First-principles data

When Ag2CuSn (space group Pmn21) is calculated with GGA-PBE, the average volume per atom is 18.1 Å³/atom.
We ran DFT-LDA on NbTaNa2O6 (space group P4/mmm, tetragonal) (+1.2% uniaxial deformation along [110]) and found that its a is 3.925 Å, its cell length c is 7.824 Å, its crystallographic density Dx is 5.729 g/cm³, its ⟨dNN⟩ is 2.117 Å, its shortest bond length from O to its first coordination sphere is 1.955 Å and its longest O–neighbour distance in the first coordination sphere is 1.963 Å.
We ran GGA-PBE on Al5Ga2InN8 (space group P-42m, tetragonal) and found that its a is 4.521 Å, its cell length c is 9.012 Å, its crystallographic density Dx is 4.519 g/cm³ and its ⟨dNN⟩ is 1.933 Å.
We ran GGA-PBEsol on Zn4CdMgO6 (space group Cm, monoclinic) and found that its softest optical mode frequency at q = 0 (negative if unstable) is 54.45 cm-1.
When AuNaC2N2 (space group R-3, rhombohedral) (-0.5% (0001) biaxial strain) is calculated with r2SCAN meta-GGA, the me* is 0.25 m_0.
When CdAu4Cs2S4 (space group Ibam, orthorhombic) is calculated with GGA-PBE, the formation energy per atom is -0.61 eV per atom.
When GaIn3P4 (space group P-43m, cubic) (-2.4% uniaxial deformation along [110]) is calculated with GGA-PBEsol, the average volume per atom is 23.7 Å³/atom.
When AuSbSe2 (space group P3m1, trigonal) is calculated with GGA-PBEsol, the crystallographic density Dx is 6.942 g/cm³, the ⟨dNN⟩ is 2.581 Å, the a is 4.632 Å, the cell length c is 6.136 Å and the average Au-site bond length (5 nearest neighbors) is 2.858 Å.
In the lab, unstrained PbSb2O6 (hexagonal, P-31m) shows a = 5.298, c = 5.375 Å (X-ray diffraction). We ran GGA-PBE on PbSb2O6 (space group P-31m) (+1.5% biaxial strain in the (11-20) plane) and found that its a is 5.413 Å, its cell length c is 5.550 Å, its crystallographic density Dx is 6.531 g/cm³, its ⟨dNN⟩ is 2.083 Å, its shortest bond length from Sb to its first coordination sphere is 2.013 Å and its longest Sb–neighbour distance in the first coordination sphere is 2.028 Å.
When CuPt-ordered GaInAs2 (space group R3m, rhombohedral) (+1.5% uniaxial deformation along [0001]) is calculated with SCAN, the strain energy is 1.804 meV atom⁻¹ and the uniaxial stress (+ tensile, − compressive) is 1.658 GPa.
When ZnAuNiCu (space group F-43m, cubic) is calculated with GGA-PBEsol, the N(E) within ~0.2 eV of EF is 0.443 states/eV per atom and the mean carrier speed at the Fermi energy is 7.475 10⁵ m/s.
We ran rev-vdW-DF2 on FeCuI4 (space group Cm, monoclinic) (-3% (001) biaxial strain) and found that its a is 6.869 Å, its unit-cell edge length b is 3.742 Å, its cell length c is 13.50 Å, its crystallographic density Dx is 6.007 g/cm³, its ⟨dNN⟩ is 2.713 Å and its shortest bond length from I to its first coordination sphere is 2.667 Å.
When Y3BePS4 (space group P-43m, cubic) (-4.5% (001) biaxial strain) is calculated with GGA-PBE, the crystallographic density Dx is 3.707 g/cm³, the ⟨dNN⟩ is 2.348 Å, the shortest bond length from S to its first coordination sphere is 2.037 Å, the longest S–neighbour distance in the first coordination sphere is 2.037 Å and the strain along the (001) plane normal is 5.497 %.
We ran r²SCAN+D3(BJ) on Ga8Te4Se3S (space group P3m1, trigonal) and found that its computed energy band gap is 0.56 eV.
When Sn2CGe (space group P-4m2, tetragonal) (at 6 GPa) is calculated with GGA-PBEsol, the computed energy band gap is 0.00 eV.
When NiLiF4 (space group Cmmm, orthorhombic) is calculated with r2SCAN meta-GGA (remark: doubtful: it includes the strain energy of another functional's geometry), the formation energy per atom is -2.38 eV per atom.
We ran SevenNet-l3i5 (machine-learned potential) on Ni4AuCuSn2 (space group Amm2) and found that its formation energy per atom is -0.12 eV per atom.
We ran HSEsol on InLuLi2O4 (space group I-4m2, tetragonal) and found that its computed lowest direct bandgap is 4.373 eV.
We ran HSE06 hybrid DFT on a sheet of PbSe (remark: doubtful) and found that its valence band maximum below the vacuum level is 6.92 eV.
When cristobalite-like boron phosphate is calculated with HSE06 hybrid DFT, the computed lowest direct bandgap is 9.685 eV.
As measured, Mg2Ge (Fm-3m) has a smallest direct gap of 1.64 eV (antifluorite, E0 transition at k = 0, tentative assignment, electroreflectance). We ran PBE+D3 on antifluorite magnesium germanide (space group Fm-3m, cubic) (remark: doubtful: the gap is so narrow that the bands may be crossed or inverted) and found that its computed lowest direct bandgap is 1.184 eV.
We ran PET-MAD-S 1.6+D3(BJ) (machine-learned potential) on Cd2SeTe (space group R3m, rhombohedral) (+1% (0001) biaxial strain) and found that its strain energy is 1.253 meV atom⁻¹ and its average in-plane stress (tensile positive) is 0.653 GPa.
We ran GGA-PBE on GaAlO3 (space group Cm) (-3% biaxial strain in the (010) plane) and found that its longest O–neighbour distance in the first coordination sphere is 2.101 Å and its strain along the (010) plane normal is 1.787 %.
We ran GFN1-xTB (tight binding) on rutile titanium dioxide (+1% (001) biaxial strain) and found that its softest optical mode frequency at q = 0 (negative if unstable) is -172.5 cm-1.
When Zr2S3Te (space group Pmn2_1, orthorhombic) (-2% (010) biaxial strain) is calculated with DFT-LDA, the average volume per atom is 22.6 Å³/atom.
When Ti2CaPbO6 (space group P4/mmm, tetragonal) is calculated with DFT-LDA, the average volume per atom is 11.4 Å³/atom.
We ran r²SCAN+rVV10 on Si4C3Ge (space group R3m) and found that its N(E) within ~0.2 eV of EF is 0.217 states/eV per atom.
Experiment gives Co3C (Pnma) a formation enthalpy of 3.95 kcal/mol (298 K). We ran rSCAN on Co3C (space group Pnma) (remark: doubtful: it includes the strain energy of another functional's geometry) and found that its formation energy per atom is 0.16 eV per atom.
We ran GGA-PBE on Sc2YLuO6 (space group P4/mmm, tetragonal) (constrained to the LuYAl2O6 lattice) and found that its ⟨dNN⟩ is 2.003 Å and its average Sc-site bond length (6 nearest neighbors) is 1.851 Å.
When SnGeSeTe (space group Pmn2_1, orthorhombic) (+0.75% uniaxial deformation along [100]) is calculated with rev-vdW-DF2 (remark: doubtful: the gap is so narrow that the bands may be inverted), the me* is 0.22 m_0.
When NiCo4Rh (space group P3m1, trigonal) (+0.75% uniaxial deformation along [1-100]) is calculated with PET-OMat-S (machine-learned potential), the average volume per atom is 11.6 Å³/atom.
In experiments on unstrained FeV (Pm-3m), the volume is 12.32 Å³/atom (diffraction). We ran r2SCAN meta-GGA on CsCl-type FeV (-1.5% (001) biaxial strain) (remark: doubtful) and found that its average volume per atom is 12.4 Å³/atom.